Na7O16P5 [No. 15] by r2SCAN+rVV10 => volume per atom 14.0 Å3/atom
HoAgSiO4 [Pnma] by r2SCAN => volume per atom 13.4 Å3/atom
BiSbAsF9 [C2] by r2SCAN => volume per atom 15.9 Å3/atom
BaITe [No. 12] by r2SCAN => volume per atom 40.1 Å3/atom
CaSbTe2 [No. 123] by r2SCAN+rVV10 => volume per atom 31.6 Å3/atom
BN2NaRb2 [No. 139] by r2SCAN => volume per atom 21.5 Å3/atom
O4Pb2Th [No. 123] by HSE06 => volume per atom 23.0 Å3/atom
Ba7Cl16Pb [No. 6] by r2SCAN+rVV10 => volume per atom 28.5 Å3/atom
HfMoTi [No. 74] by r2SCAN => volume per atom 18.1 Å3/atom
BaSnBrCl3 [P21/m] by r2SCAN+rVV10 => volume per atom 28.1 Å3/atom
CsNaP2Pt [No. 63] by r2SCAN+rVV10 => volume per atom 24.9 Å3/atom
Pd2SrZn2 [No. 139] by r2SCAN => volume per atom 19.9 Å3/atom
Ti2H5 [R-3m] by PBEsol => volume per atom 6.1 Å3/atom
GaLi3O4Rb2 [No. 72] by r2SCAN => volume per atom 13.5 Å3/atom
F12P2Se3Tl2 [No. 1] by HSE06 => volume per atom 20.9 Å3/atom
Mg2Pt [I4/mcm] by PBEsol => volume per atom 18.6 Å3/atom
Cd2Na [No. 191] by r2SCAN => volume per atom 23.7 Å3/atom
LaBiO2Cl2 [P4mm] by r2SCAN => volume per atom 19.2 Å3/atom
Ga26N25Na8 [No. 156] by r2SCAN => volume per atom 13.8 Å3/atom
CsCu2I3 [No. 63] by HSE06 => volume per atom 38.1 Å3/atom; vs experiment: volume = 35.30 Å³/atom (diffraction)
CaN4Si2Sr [No. 82] by r2SCAN => volume per atom 12.6 Å3/atom
Au2Ra3 [No. 148] by r2SCAN => volume per atom 41.7 Å3/atom
AgBa2Cl2O2 [No. 139] by r2SCAN => volume per atom 21.4 Å3/atom
Sc2TcZn [Fm-3m] by r2SCAN => volume per atom 17.4 Å3/atom
Li2MnNi2O5 [No. 12] by r2SCAN+U => volume per atom 8.7 Å3/atom
BeNa2O6Si2 [No. 121] by r2SCAN => volume per atom 15.5 Å3/atom; vs experiment: BeNa2O6Si2 (Fddd): volume = 11.59 Å³/atom (diffraction)
Th2RuZn [Fm-3m] by r2SCAN => volume per atom 23.2 Å3/atom
ThTe2I2 [C2/m] by r2SCAN+rVV10 => volume per atom 40.1 Å3/atom; vs experiment: volume = 39.44 Å³/atom (diffraction)
CrSe3Sm [No. 62] by r2SCAN => volume per atom 21.6 Å3/atom
RhZr [No. 62] by r2SCAN => volume per atom 18.1 Å3/atom; vs experiment: volume = 19.66 Å³/atom (diffraction)
KBa4Cd2Al3Bi [P-6m2] by r2SCAN => volume per atom 33.9 Å3/atom
Ga2Rh3Sr [No. 191] by r2SCAN => volume per atom 17.6 Å3/atom